First-principles data

B3Ga2P6Sc (P3m1, #156)
functional: PBE
calculated band gap: 0.00 eV

CoFeNi2 (Pmm2, #25), +1% uniaxial strain along [001]
functional: PBE
calculated band gap: 0.00 eV

TlBiBr4 (Cmmm)
functional: GW (G₀W₀@PBE)
calculated band gap: 2.25 eV

SiO2 (P6422), +1.5% uniaxial strain along [1-100], other dimensions held
functional: HSE06@PBE
calculated band gap: 7.38 eV
experiment: unstrained SiO2 (phase not stated): band gap = 9.0 eV (indirect)

SrBi2Te4, sheet
functional: PBE
calculated band gap: 1.23 eV

HfSnS4 (P3m1), +1% biaxial strain in the (0001) plane
functional: GW (G₀W₀@LDA)
calculated band gap: 1.95 eV

perovskite barium zirconium trisulfide (Pnma, #62), +2% biaxial strain in the (100) plane
functional: HSE06@PBE
calculated band gap: 1.70 eV
experiment: unstrained BaZrS3 (Pnma): band gap = 1.92 eV (single crystal, 295 K, band-to-band photoluminescence)

WMoS2Te2, sheet, +1% biaxial strain in its plane
functional: vdW-DF-cx
calculated band gap: 1.12 eV

Ga7P4Sb3 (Cm, #8), Cm order with 57% unlike pairs
functional: PBEsol
calculated band gap: 0.24 eV

HfTi2Si3 (Cmmm), at 8 GPa
functional: PBE
calculated band gap: 0.00 eV

GeSiO4 (Cmmm), +2% biaxial strain in the (001) plane
functional: HSE03
calculated band gap: 4.41 eV

PbSnTe2 (Pmma, #51), +0.5% biaxial strain in the (001) plane
functional: r2SCAN
calculated band gap: 0.00 eV

Lu2NbO8Ta (Immm, #71), +2.4% uniaxial strain along [001], other dimensions held
functional: PBEsol
calculated band gap: 2.37 eV

Mg3SeTe2 (Imm2, #44)
functional: LAK
calculated band gap: 2.94 eV

KLaO6Zr2 (I-42m, #121), +4.5% biaxial strain in the (100) plane
functional: PBE0@PBE
calculated band gap: 6.17 eV

LiNaNbO6Ta (C2, #5), -1.5% uniaxial strain along [001], other dimensions held
functional: HSE06@PBE
calculated band gap: 5.84 eV

Zr3Ge3N8 (P-6)
functional: HSE06@PBE
calculated band gap: 2.75 eV

In2Ga2SSe3 (P3m1), +1.5% biaxial strain in the (0001) plane
functional: HSE06@PBE
calculated band gap: 0.95 eV

hcp thallium metal
functional: revPBE+D3(BJ)
calculated band gap: 0.00 eV
experiment: band gap = 0 eV (a metal, no gap)

GaN3Y2 (I4/mmm, #139)
functional: PBEsol0
calculated band gap: 2.36 eV

LaLuMgO4 (I4mm, #107), at 6 GPa
functional: HSE06@PBE
calculated band gap: 4.61 eV

HgP2Ru (R3m, #160), at 6 GPa
functional: r2SCAN
calculated band gap: 0.00 eV

Bi2O2Se (I4/mmm), +1.5% uniaxial strain along [001], other dimensions held
functional: LDA (VWN)
calculated band gap: 0.29 eV

Ba4Cu2O3Se3 (Cm, #8)
functional: HSEsol
calculated band gap: 0.72 eV